First-principles data

[SG4] K6O2S [P-31m, No. 162]: calculated smallest direct gap = 0.983 eV
[DD-RSH-CAM] AlN (aluminum nitride) [P4_2/mnm, No. 136], +3% strain along [110], no Poisson relaxation: calculated smallest direct gap = 5.785 eV; vs measured: AlN (F-43m): smallest direct gap = 5.93 eV (film, spectroscopic ellipsometry)